Calculated properties

| Crystal | Space group | Functional | Remark | ω_max(Γ) [cm-1] | experiment |
|---|---|---|---|---|---|
| ZrFeP | Pnma | DFT (r2SCAN) | without LO-TO splitting | 378 | - |
| CdC2O2N2H6I2 | P-1 | r²SCAN+rVV10 | without LO-TO splitting | 3577 | - |
| SrCaSb | I4/mmm | r²SCAN+rVV10 | without LO-TO splitting | 218 | - |
| RbAuO₂ | Cmcm | DFT (r2SCAN) | without LO-TO splitting | 605 | - |
| LiZnAsO4·H2O | Pna21 | DFT (r2SCAN) | without LO-TO splitting | 3698 | - |
| Bi₂Cu₅B₄O₁₄ | P1̄ | DFT (r2SCAN) | without LO-TO splitting | 1400 | - |
| NaZnMoO₄(OH) | Pnma | DFT (r2SCAN) | has imaginary modes; without LO-TO splitting | 3513 | - |
| Bi4Te3Se3 | R3m | r²SCAN+rVV10 | without LO-TO splitting | 166 | Bi2Se1.5Te1.5 (alloy, R-3m): highest zone-centre phonon 161 cm⁻¹ (Raman) |
| C₁₀H₁₆CdN₆NiO₂ | C2/c | r²SCAN+rVV10 | without LO-TO splitting | 3533 | - |
| La2ZnSnO6 | R-3 | DFT (r2SCAN) | has imaginary modes; without LO-TO splitting | 668 | - |
| Ba3Cu2Zn2As4 | P-3m1 | r²SCAN+rVV10 | without LO-TO splitting | 200 | - |
| La₃FeAlS₇ | P6₃ | DFT (r2SCAN) | without LO-TO splitting | 479 | - |
| Sr2FePtO6 | P21/c | r²SCAN+U | without LO-TO splitting | 727 | - |
| La₃UO₆Cl₃ | P6₃/m | DFT (r2SCAN) | without LO-TO splitting | 703 | - |
| PtAuTeO₆ | C2/c | DFT (r2SCAN) | without LO-TO splitting | 665 | - |
| Mg₃In₂S₆ | R3 | r²SCAN+rVV10 | without LO-TO splitting | 401 | - |
| V₄OF₁₁ | P1 | r²SCAN+U | without LO-TO splitting | 833 | - |
| Hg₃S₂F₂ | I2₁3 | DFT (r2SCAN) | without LO-TO splitting | 322 | - |
| (ClO₂)BF₄ | Cc | r²SCAN+rVV10 | without LO-TO splitting | 1337 | - |
| ordered Ga₀.₅Al₀.₅P | P4̄m2 | DFT (r2SCAN) | without LO-TO splitting | 438 | - |
| Na₂BeF₄ | P2₁/c | DFT (r2SCAN) | without LO-TO splitting | 917 | - |
| MgWO4 | C2/c | r²SCAN+rVV10 | without LO-TO splitting | 949 | MgWO4 (wolframite, P2/c): highest zone-centre phonon 916.8 cm⁻¹ (298 K, highest Raman-active mode, Ag; infrared modes not listed, Raman spectroscopy) |
| L21 Ni₂TiIn | - | DFT (r2SCAN) | without LO-TO splitting | 226 | - |
| BiTiTaO6 | P-31c | DFT (r2SCAN) | has imaginary modes; without LO-TO splitting | 745 | - |